DFT results

[r2SCAN] alpha-quartz germanium dioxide, +4.5% shear, axes [1-100] and [11-20] (remark: without LO-TO splitting): top zone-centre optical mode = 946 cm⁻¹ [expt.: unstrained GeO2 (P3121): highest zone-centre phonon = 960 cm⁻¹ (Raman)]
[PBEsol] ordered PbSe0.5S0.5 (space group No. 12) (remark: without LO-TO splitting): top zone-centre optical mode = 203 cm⁻¹
[HSE06] ZrIn2Al (space group I-4m2) (remark: without LO-TO splitting): top zone-centre optical mode = 217 cm⁻¹
[PBEsol] Hg3 Mg1 S2 Te2 (space group No. 6) (remark: without LO-TO splitting): top zone-centre optical mode = 342 cm⁻¹
[PBEsol] Cu1 Ga1 Pt2 (space group No. 65) (remark: without LO-TO splitting): top zone-centre optical mode = 232 cm⁻¹
[PBEsol] Ba1 Cu2 Te2 (space group No. 164) (remark: without LO-TO splitting): top zone-centre optical mode = 158 cm⁻¹
[r2SCAN+D3(BJ)-ATM] Ba3 Cu2 O5 S2 Sc2 (space group No. 139), ε_[001] = -1.5%, uniaxial (remark: without LO-TO splitting): top zone-centre optical mode = 731 cm⁻¹
[PET-OMAD-S (machine-learned potential)] alpha-bismuth triborate (remark: without LO-TO splitting): top zone-centre optical mode = 1450 cm⁻¹ [expt.: highest zone-centre phonon = 1484 cm⁻¹ (single crystal, 300 K, polarized infrared reflectivity)]